First-principles data

| Formula | Symmetry | Case | Theory | Remark | Computed smallest direct gap [eV] | observed |
|---|---|---|---|---|---|---|
| monoclinic InGa₂N₃ | #8 | uniaxially strained by -2% along [010] | PBEsol | - | 0.572 | - |
| rhombohedral PbCdS₂ | #160 | - | HSE06@PBE | - | 2.447 | - |
| vacancy-ordered double perovskite rubidium hexabromostannate | - | at the lattice parameters of Cs₂SnBr₆ | PBE0@PBE | - | 3.119 | - |
| Al2PAs | P-4m2 | +2.4% biaxial strain in the (001) plane, other dimensions held | PBE+D3 | - | 1.513 | - |
| Sn₂CO₂ | - | 2D slab, biaxial strain ε_∥ = +6% | PBEsol | - | 0.760 | - |
| CaZn2P2 | P-3m1 | -1% uniaxial strain along [0001] | HSE06@PBE | - | 1.831 | - |
| tetragonal ordered Hf₀.₂₅Zr₀.₇₅O₂ | #115 | uniaxially strained by -2% along [110] | HSE06@PBE | - | 6.181 | - |
| rhombohedral YInN₂ | #166 | - | LDA | - | 2.094 | - |
| monoclinic TaNO | #12 | - | HSE06@PBE | - | 3.752 | smallest direct gap = 2.59 eV (powder, optical) |
| Ruddlesden–Popper Li₂SrTa₂O₇ | #139 | - | PBEsol | - | 2.526 | Li2SrTa2O7 (Cmcm): optical gap = 3.9 eV (roughly, at an unstated temperature, by diffuse reflectance, on a powder) |
| rhombohedral ordered Sr₀.₅Ca₀.₅O | #166 | uniaxially strained by -2.4% along [0001] | r2SCAN | - | 4.079 | - |
| ZrPdSn | F-43m | +1.5% biaxial strain in the (111) plane | GW (G0W0@PBE) | - | 1.464 | - |
| tetragonal ordered KTa₀.₅Nb₀.₅O₃ | #123 | external pressure of 8 GPa | GW (G0W0@PBE) | - | 3.211 | - |
| columbite titanium dioxide | - | under uniaxial strain of +1.6% in the [001] direction, other dimensions fixed | HSE06 | - | 4.061 | unstrained TiO2 (anatase, I41/amd): smallest direct gap = 3.5 eV |
| monoclinic Sn₂OH₂ | #12 | (010) biaxial strain, ε = +1.5% | HSE06@PBE | - | 0.788 | - |
| rhombohedral Ru₄Ge₃C | #146 | - | HSE06@PBE | doubtful: the step to a band edge, which was taken from another method's bands, may not hold here | 0.568 | - |
| trigonal ScYN₂ | #156 | - | GW (G0W0@PBE) | - | 2.889 | - |
| rhombohedral ordered CsI₀.₅Br₀.₅ | #166 | - | LDA | - | 3.496 | - |
| ScInO3 | R3c | - | HSEsol | - | 4.338 | - |
| Mg2HgZn3Te6 | P3m1 | - | HSE06@PBE | - | 1.348 | - |
| rock-salt magnesium selenide | - | - | PBE | - | 2.402 | MgSe (zinc blende, F-43m): band gap = 4.05 eV (300 K) |
| zinc-blende gallium phosphide | #216 | at the lattice parameters of AlP | GW (G0W0@LDA) | - | 2.307 | unstrained GaP (F-43m): smallest direct gap = 2.78 eV (E0 end point of the alloy series) |
| ferroelectric sodium nitrite | - | under uniaxial strain of +1.6% in the [001] direction, other dimensions fixed | HSE06@PBE | - | 4.562 | unstrained NaNO2 (Imm2): optical gap = 3.14 eV (single crystal, 298 K, approximate, optical absorption edge) |
| monoclinic Ga₃P₂N | #9 | uniaxially strained by +3% along [100] | PBEsol | - | 0.868 | - |
| h-magnesium oxide | #194 | external pressure of 12 GPa | GW (G0W0@PBE) | - | 6.294 | MgO (magnesia, Fm-3m) at ambient pressure: band gap = 7.8 eV |
| rhombohedral ordered Cd₀.₅Hg₀.₅S₀.₅Se₀.₅ | #160 | under uniaxial strain of +2.4% in the [0001] direction, other dimensions fixed | HSEsol | - | 0.603 | - |
| KNiPS4 | P42/mnm | +3% biaxial strain in the (001) plane, other dimensions held | HSEsol | - | 2.889 | - |
| hexagonal BN (boron nitride) | #187 | - | LDA | - | 4.324 | BN (hexagonal (h-BN), P63/mmc): smallest direct gap = 6.45 eV (film, doped, 300 K, photocurrent excitation spectroscopy) |
| monoclinic GeSn₂N₄ | #11 | under uniaxial strain of +3% in the [001] direction, other dimensions fixed | r2SCAN | - | 0.702 | - |
| rhombohedral LaTaO₂S₂ | #166 | at the lattice parameters of ErTaO₂S₂ | LDA | - | 1.061 | - |
| monoclinic ordered W₀.₅Mo₀.₅SSe | #8 | - | GFN1-xTB (tight binding) | doubtful: it relaxed to a cell whose proportions differ from the given one's by over 8% | 1.621 | W0.5Mo0.5SSe (alloy, P63/mmc): optical gap = 1.74 eV (nanostructure, UV-Vis absorbance) |
| monoclinic SnGe₂Se₃ | #8 | - | HSE06@PBE | - | 0.210 | - |